DFT results

When Ca3Ir2B (C2/c) is calculated with r2SCAN, the unit-cell parameter a is 9.291 Å, the lattice parameter b is 8.399 Å, the unit-cell parameter c is 6.920 Å, the D$_{calc}$ is 6.516 g/cm³, the mean nearest-neighbor separation is 2.360 Å and the β angle of the conventional unit cell is 103.3 °.
We ran HSE06 on a Ru atom occupying a Sc lattice site ($\mathrm{Ru_{Sc}}$) in wolframite-type scandium orthoniobate (P2/c, #13) (1 in 4) and found that its unit-cell parameter a is 4.766 Å, its lattice parameter b is 5.670 Å, its unit-cell parameter c is 5.080 Å, its mean dopant-site bond length (CN = 6) is 2.053 Å and its relative change in mean atomic volume is -1.001 %.
When a P atom occupying a S lattice site ($\mathrm{P_{S}}$) in TiAg$_2$MgS$_4$ (I$\bar{4}$, #82) (1 in 16) is calculated with HSE06, the unit-cell parameter a is 5.768 Å, the unit-cell parameter c is 11.04 Å, the mean dopant-site bond length (CN = 4) is 2.450 Å and the relative change in mean atomic volume is 0.072 %.
We ran PBEsol on a Zn atom occupying a Ni lattice site ($\mathrm{Zn_{Ni}}$) in NiFeCoO$_4$ (Imma, #74) (1 in 4) (remark: doubtful) and found that its unit-cell parameter a is 5.696 Å, its lattice parameter b is 5.726 Å, its unit-cell parameter c is 8.167 Å, its mean dopant-site bond length (CN = 6) is 2.050 Å and its relative change in mean atomic volume is 1.102 %.
When Cu$_2$SnS$_3$ (dicopper tin trisulfide) (Fdd2, #43) is calculated with r2SCAN, the unit-cell parameter a is 7.662 Å, the lattice parameter b is 23.01 Å, the unit-cell parameter c is 10.88 Å, the D$_{calc}$ is 4.738 g/cm³, the mean nearest-neighbor separation is 2.315 Å and the minimum nearest-neighbour distance is 2.287 Å. When Cu2SnS3 (cubic, F-43m) is measured, the density is 4.69 g/cm³ (X-ray density).
When a Te atom occupying a Sb lattice site ($\mathrm{Te_{Sb}}$) (site 1 of 2) in Ga$_4$PAs$_2$Sb (P3m1, #156) (1 in 6) is calculated with r2SCAN, the unit-cell parameter a is 4.049 Å, the unit-cell parameter c is 26.72 Å, the mean dopant-site bond length (CN = 4) is 2.681 Å and the relative change in mean atomic volume is 0.644 %.
We ran r2SCAN on an Ir atom occupying a Rh lattice site ($\mathrm{Ir_{Rh}}$) (11-fold site) in Rh$_5$NbSi (P4/mmm, #123) (1 in 20) and found that its unit-cell parameter a is 3.922 Å, its unit-cell parameter c is 6.592 Å, its mean dopant-site bond length (CN = 11) is 2.692 Å and its relative change in mean atomic volume is 0.142 %.
We ran r2SCAN on La$_4$GeP$_2$ (Cmcm, #63) and found that its unit-cell parameter a is 4.305 Å, its lattice parameter b is 13.92 Å, its unit-cell parameter c is 14.07 Å, its D$_{calc}$ is 5.435 g/cm³, its mean nearest-neighbor separation is 2.922 Å and its minimum nearest-neighbour distance is 2.869 Å.
We ran r2SCAN on Se substituting for O (site 4 of 4) in BaH2O7Br2 (C2/c) (1 in 14) and found that its unit-cell parameter a is 13.34 Å, its lattice parameter b is 8.544 Å, its unit-cell parameter c is 9.395 Å, its average distance from the dopant atom to the nearest neighboring atom is 2.299 Å and its relative change in mean atomic volume is 11.95 %.
We ran PBEsol on a Ni atom occupying a Cu lattice site ($\mathrm{Ni_{Cu}}$) (next to 6 Co and 6 Cu) in Cu$_3$Ag$_3$Co$_2$ (R$\bar{3}$m, #166) (16.7% Ni) and found that its unit-cell parameter a is 2.661 Å, its unit-cell parameter c is 51.68 Å, its mean dopant-site bond length (CN = 12) is 2.548 Å and its relative change in mean atomic volume is -0.578 %.
We ran r2SCAN on a Fe atom occupying a Cu lattice site ($\mathrm{Fe_{Cu}}$) in CuRhSe$_4$ (P2/m, #10) (1 in 4) and found that its unit-cell parameter a is 4.986 Å, its lattice parameter b is 3.634 Å, its unit-cell parameter c is 6.846 Å, its mean dopant-site bond length (CN = 4) is 2.420 Å and its relative change in mean atomic volume is -0.153 %.
We ran r2SCAN on a Zr atom occupying a Sc lattice site ($\mathrm{Zr_{Sc}}$) in Al$_4$ScLa (F$\bar{4}$3m, #216) (1 in 4) and found that its unit-cell parameter a is 7.865 Å, its mean dopant-site bond length (CN = 16) is 3.284 Å and its relative change in mean atomic volume is -0.413 %.
When a Cl atom occupying a Se lattice site ($\mathrm{Cl_{Se}}$) (site 1 of 2) in CuSe$_2$Br (P2$_1$/c, #14) (1 in 16) is calculated with r2SCAN+D3(BJ), the unit-cell parameter a is 7.784 Å, the lattice parameter b is 4.843 Å, the unit-cell parameter c is 11.85 Å, the mean dopant-site bond length (CN = 3) is 2.634 Å and the relative change in mean atomic volume is 0.004 %.
We ran PBEsol on a (001) thin film of W$_3$Ta$_2$ (about 8 Å thick ({100} on the underlying cubic axes)) and found that its unit-cell parameter a is 3.195 Å, its mean nearest-neighbor separation is 2.685 Å and its height difference Δz between the highest and lowest atoms is 6.063 Å.
When SnSiGe$_2$ (P$\bar{4}$m2, #115) is calculated with r2SCAN, the unit-cell parameter a is 4.119 Å and the unit-cell parameter c is 23.41 Å.
When AlAsSe$_3$ (C2/m, #12) is calculated with r2SCAN+D3(BJ), the unit-cell parameter a is 17.16 Å, the lattice parameter b is 3.516 Å and the unit-cell parameter c is 10.08 Å.
We ran r2SCAN on a Mg atom occupying a Na lattice site ($\mathrm{Mg_{Na}}$) in NaGaO$_2$ (sodium metagallate) (I$\bar{4}$2d, #122) (1 in 8) and found that its unit-cell parameter a is 5.079 Å, its unit-cell parameter c is 7.973 Å, its mean dopant-site bond length (CN = 4) is 2.079 Å and its relative change in mean atomic volume is -0.155 %.
We ran r2SCAN on Cd substituting for In (site 1 of 3) in In3Ga3P2Sb4 (Cm) (1 in 9) and found that its unit-cell parameter a is 14.57 Å, its lattice parameter b is 4.297 Å, its unit-cell parameter c is 12.26 Å, its mean dopant-site bond length (CN = 4) is 2.726 Å and its relative change in mean atomic volume is -0.597 %.
When a Sb atom occupying a Zn lattice site ($\mathrm{Sb_{Zn}}$) in ZnSiO$_3$ (zinc metasilicate) (Pnc2, #30) (1 in 8) is calculated with PBEsol, the unit-cell parameter a is 5.072 Å, the lattice parameter b is 7.264 Å, the unit-cell parameter c is 4.939 Å, the mean dopant-site bond length (CN = 6) is 2.301 Å and the relative change in mean atomic volume is 4.800 %.
When a S atom occupying a Se lattice site ($\mathrm{S_{Se}}$) in Zn$_2$CdMgSe$_4$ (I$\bar{4}$2m, #121) (1 in 16) is calculated with r2SCAN, the unit-cell parameter a is 5.808 Å, the unit-cell parameter c is 11.77 Å, the mean dopant-site bond length (CN = 4) is 2.442 Å and the relative change in mean atomic volume is -0.886 %.
We ran HSE06 on orthorhombic barium silicide and found that its unit-cell parameter a is 9.025 Å, its lattice parameter b is 6.724 Å and its unit-cell parameter c is 11.54 Å. Experiment gives it a = 8.92, b = 6.75, c = 11.57 Å (diffraction, on the paper's own axes).
When V7Rh (Im-3m) is calculated with r2SCAN, the unit-cell parameter a is 5.952 Å.
When a Sb atom occupying a Te lattice site ($\mathrm{Sb_{Te}}$) in AcCsTe$_2$ (R$\bar{3}$m, #166) (12.5% Sb) is calculated with r2SCAN, the unit-cell parameter a is 4.893 Å, the unit-cell parameter c is 27.11 Å and the relative change in mean atomic volume is 0.298 %.
When Pd13Tl9 (P-3m1) is calculated with r2SCAN, the unit-cell parameter a is 9.057 Å and the unit-cell parameter c is 5.713 Å. In the lab, it shows a = 8.958, c = 5.623 Å (diffraction).
We ran PBEsol on PbMn2O6 (P-31m) (remark: not the ground state) and found that its unit-cell parameter a is 4.919 Å and its unit-cell parameter c is 4.642 Å.
We ran HSE06 on MoMgBa$_2$O$_6$ (Fm$\bar{3}$m, #225) and found that its unit-cell parameter a is 8.075 Å, its D$_{calc}$ is 6.192 g/cm³, its mean nearest-neighbor separation is 2.124 Å and its average distance between Ba and its 12 nearest neighbours is 2.857 Å. When MoMgBa2O6 (Fm-3m) is measured, a = 8.084 Å.
We ran r2SCAN on AlGa$_4$La (Cmcm, #63) and found that its unit-cell parameter a is 4.504 Å, its lattice parameter b is 16.52 Å, its unit-cell parameter c is 6.523 Å, its D$_{calc}$ is 6.086 g/cm³, its mean nearest-neighbor separation is 2.682 Å and its minimum nearest-neighbour distance is 2.529 Å.
We ran r2SCAN+D3(BJ) on Bi3InSe6 (Cm) and found that its unit-cell parameter a is 7.084 Å, its lattice parameter b is 4.097 Å and its unit-cell parameter c is 19.49 Å.
We ran r2SCAN+D3(BJ) on Bi$_{10}$Se$_3$ (R$\bar{3}$m, #166) and found that its unit-cell parameter a is 4.401 Å and its unit-cell parameter c is 76.18 Å.
When a Fe atom occupying an Al lattice site ($\mathrm{Fe_{Al}}$) (site 2 of 3) in Al$_5$W (P6$_3$22, #182) (1 in 40) is calculated with r2SCAN, the unit-cell parameter a is 4.858 Å, the unit-cell parameter c is 8.837 Å, the mean dopant-site bond length (CN = 12) is 2.732 Å and the relative change in mean atomic volume is -0.371 %.
When BaTa2O6 (P-31m) is calculated with HSE06, the unit-cell parameter a is 5.347 Å, the unit-cell parameter c is 5.695 Å, the D$_{calc}$ is 7.010 g/cm³, the mean nearest-neighbor separation is 2.068 Å and the average distance between Ta and its 6 nearest neighbours is 1.986 Å. Measurements on BaTa2O6 (hexagonal, P6/mmm) find a density of 7.65 g/cm³ (experimental density).
When a Nb atom occupying a Sc lattice site ($\mathrm{Nb_{Sc}}$) in GaPtSc (P$\bar{6}$m2, #187) (1 in 12) is calculated with r2SCAN (remark: doubtful: the cells may differ in a second way, such as a distortion that only some of them made, so their differences needn't come from the stated change), the unit-cell parameter a is 4.326 Å, the unit-cell parameter c is 3.189 Å, the mean dopant-site bond length (CN = 14) is 2.984 Å and the relative change in mean atomic volume is -0.325 %.